| compound | symmetry | case | method | remark | mean atomic volume [Å^3/atom] | experimental value |
|---|---|---|---|---|---|---|
| UCo3 | R-3m | +1.5% biaxial strain in the (0001) plane | DFT (r2SCAN) | - | 13.1 | - |
| tungsten diboride | R-3m, #166 | - | PET-OMat-S (machine-learned potential) | - | 9.2 | WB2 (P6/mmm): volume 8.03 Å³/atom (diffraction) |
| Ti4TaCrB4 | P3m1 | - | PET-OMat-S (machine-learned potential) | - | 13.4 | - |
| C₃₀H₁₆N₉ | P-1, #2 | at a pressure of 1 GPa | rVV10 | doubtful | 10.4 | C30H16N9 (P-1) at ambient pressure: volume 11.43 Å³/atom (100 K, diffraction) |
| Ti₃Se₅ | C2/c, #15 | +3.6% [010] uniaxial strain | PET-OMat-S (machine-learned potential) | - | 21.5 | - |
| Tl₂FeSe₂ | Ibam, #72 | - | DFT-PBEsol | not the ground state; doubtful: it relaxed to a cell whose proportions differ from the given one's by over 8% | 25.8 | - |
| C9H8BrNO2 | P-1 | at 2 GPa | HSE06+D3 | - | 9.4 | C9H8BrNO2 (P-1) at ambient pressure: volume 11.08 Å³/atom (296 K, diffraction) |
| Rb₂Ag₂HfSe₄ | C222, #21 | - | hybrid DFT (HSE06) | - | 31.0 | - |
| Be₄CdTe₅ | P3m1, #156 | - | DFT (r2SCAN) | - | 25.0 | - |
| Pb₄Mg₂Se₅Te | P-3m1, #164 | (11-20) biaxial strain, ε = +2.4% | PET-OMAD-S (machine-learned potential) | - | 27.3 | - |
| BaCaTi₂O₆ | Amm2, #38 | (010) biaxial strain, ε = +3% | MACE-MPA-0 (machine-learned potential) | - | 13.3 | - |
| Li10Zn4O9 | P42/nmc | +0.5% biaxial strain in the (001) plane | hybrid DFT (HSE06) | - | 9.5 | - |
| Mo₄S₅Se₂Te | P3m1, #156 | - | r²SCAN+D3(BJ) | - | 19.3 | - |
| Hg₄SnS₅ | R-3m, #166 | - | DFT-PBEsol | - | 20.9 | - |
| LiLuO₂ | I4₁/amd, #141 | - | DFT (r2SCAN) | - | 11.9 | - |
| CrCo8 | I4/mmm | - | SevenNet-0 (machine-learned potential) | - | 10.7 | - |